First-principles data

DFT (PBEsol) predicts that cinnabar HgTe has a volume of 29.8 Å³ per atom. In the lab, HgTe (F-43m) shows a volume of 34.01 Å³/atom (diffraction).

DFT (r2SCAN) gives NiAg intermetallic [P6̄m2] (remark: doubtful) a net moment of 0.26 μB per atom.

PET-OMAD-S+D3(BJ) (machine-learned potential) gives ordered Sn₀.₂Si₀.₈C [R3m] (remark: without LO-TO splitting) a top optical phonon of 915 cm⁻¹.

DFT (PBEsol) predicts that CdLaScO4 [I4mm] has a hole mass (harmonic mean over directions) of 1.136 m_e.

RPBE predicts that Co₂RuNi intermetallic [P6̄m2] (remark: not the ground state; doubtful: it includes the strain energy of another functional's geometry) has an energy of formation of 0.14 eV per atom.

DFT (PBE) gives elpasolite Cs2NaYF6 [Fm-3m] a lowest optical phonon at the zone centre (negative if imaginary) of 62.57 cm⁻¹.

DFT (LDA) predicts that WSiC₂ [P4̄m2] has an energy of formation of 0.44 eV per atom.

DFT (PBEsol) predicts that ZrHf7Si8 [Pmmm] has a volume of 17.1 Å³ per atom.

DFT (PBEsol) gives L12 Fe₃Ge a density of 8.569 g/cm³, a mean distance to the nearest neighbour of 2.543 Å, a lattice constant a of 3.597 Å and a mean distance from the Ge site to its 12 nearest neighbours of 2.543 Å. As measured, it has a = 3.66 Å (cubic L1_2 (ε1)).

vdW-DF-C09 gives Pb2TiSiO6 [P4/mmm] an energy of formation of -2.37 eV per atom.

PW91 gives NaMnCl₄ (sodium manganese chloride) [Cmmm] (remark: doubtful: it includes the strain energy of another functional's geometry) an energy of formation of -1.33 eV per atom.

DFT (PBE) predicts that NbMo₂Se₄ (niobium molybdenum selenide) [C2/m] (uniaxial [001] strain of +3%, laterally clamped) has a calculated band gap of 0.00 eV.

MACE-MPA-0 (machine-learned potential) gives ordered Ga₀.₅Al₀.₅BN₂ [Cm] an elastic Debye temperature of 895.6 K.

DFT (LDA) gives zinc-blende AlP [F4̄3m] (lattice fixed to that of GaP) a calculated band gap of 1.37 eV. In the lab, unstrained AlP (zincblende, F-43m) shows a band gap of 2.4 eV (indirect).

DFT (r2SCAN) predicts that SrNiOTe [Cmcm] has a density of states within about 0.2 eV of the Fermi level of 0.275 states/eV per atom.

SevenNet-0 (machine-learned potential) predicts that Sn₂Si₂CGe₃ [Pm] has a volume of 22.0 Å³ per atom.

DFT (PBEsol) predicts that pyrargyrite Ag3SbS3 [R3c] has a lattice constant a of 10.64 Å, a lattice constant c of 9.114 Å, a density of 6.042 g/cm³ and a mean distance to the nearest neighbour of 2.418 Å. Experiment gives it a = 11.047, c = 8.719 Å (pyrargyrite) and a density of 5.83 g/cm³ (pyrargyrite, single crystal).

HSE06@PBE predicts that an atomically thin sheet of SnTe (tin telluride) (remark: doubtful: the k-points may have missed a band edge, or a crossing of bands) has a calculated band gap of 0.91 eV.

PET-MAD-S 1.6 (machine-learned potential) gives CaPbAl₄Se₈ (calcium lead aluminum selenide) [P422] a lowest optical phonon at the zone centre (negative if imaginary) of 28.25 cm⁻¹.

PBE+U predicts that TiSi₂O₆ [C222] (C222-ordered, unlike-pair fraction 33%) has a volume of 16.0 Å³ per atom.

DFT (PBEsol) gives cubic LaAlO₃ [Pm3̄m] (biaxially strained by -1% in the (111) plane) a lowest optical phonon at the zone centre (negative if imaginary) of 150.5 cm⁻¹.

PET-OMAD-S+D3(BJ) (machine-learned potential) predicts that wurtzite GaSb (biaxially strained by -1% in the (0001) plane) (remark: without LO-TO splitting) has a top optical phonon of 230 cm⁻¹. Experiment gives GaSb (F-43m) a highest zone-centre phonon of 226 cm⁻¹ (by Raman scattering, on a bulk sample).

DFT (r2SCAN) gives ordered Hf₀.₅Ti₀.₅C [C2/m] (biaxially strained by +2.4% in the (100) plane) a longest distance from C to its first shell of neighbours of 2.345 Å and a strain normal to the (100) plane of -1.244 %.

CHGNet 0.3.0 (machine-learned potential) gives η-Fe₅Si₃ (biaxially strained by +2% in the (0001) plane) a volume of 11.4 Å³ per atom. In the lab, unstrained Fe5Si3 (P63/mcm) shows a volume of 11.58 Å³/atom (diffraction).

WC predicts that rock-salt BP has a density of states within about 0.2 eV of the Fermi level of 0.375 states/eV per atom, a mean Fermi velocity of 10.94 10⁵ m/s and an energy relative to the zinc blende structure of 1013 meV/atom.

DFT (LDA) predicts that Pb₂ZrSnO₆ (lead zirconium tin oxide) [P4/mmm] has a hole mass (harmonic mean over directions) of 1.624 m_e.

WC predicts that ordered Sc₀.₈Al₀.₂N [R3̄m] (remark: doubtful: the gap is so narrow that the bands may be crossed or inverted) has a calculated band gap of 0.07 eV.

DFT (PBE) predicts that CuInGeS₄ [I4̄] (biaxially strained by -1.2% in the (001) plane) has a lattice constant a of 5.562 Å, a lattice constant c of 10.37 Å, a density of 3.927 g/cm³, a mean distance to the nearest neighbour of 2.306 Å, a shortest distance from In to its first shell of neighbours of 2.505 Å and a longest distance from In to its first shell of neighbours of 2.505 Å. Experiment gives unstrained CuInGeS4 (tetragonal) a density of 4.09 g/cm³ (calculated from X-ray cell).

DFT (PBEsol) predicts that Ti₄CN₃ [R3̄m] (biaxially strained by +0.75% in the (0001) plane) has a density of states within about 0.2 eV of the Fermi level of 0.368 states/eV per atom, an energy relative to the unstrained cell of 1.891 meV/atom and a mean in-plane stress, positive in tension of 4.368 GPa.

PW91 gives scheelite-type YVO₄ [I4₁/a] an energy of formation of -3.12 eV per atom.

DFT (r2SCAN) gives TaNb₆N₇ (tantalum niobium nitride) [P6̄m2] (biaxially strained by +2.4% in the (0001) plane) a calculated band gap of 0.00 eV.

DFT (LDA) predicts that Mg₂Al₅ intermetallic [C2/m] (lattice fixed to that of In₂Al₅) has a mean distance to the nearest neighbour of 2.774 Å and a mean distance from the Mg site to its 10 nearest neighbours of 3.044 Å.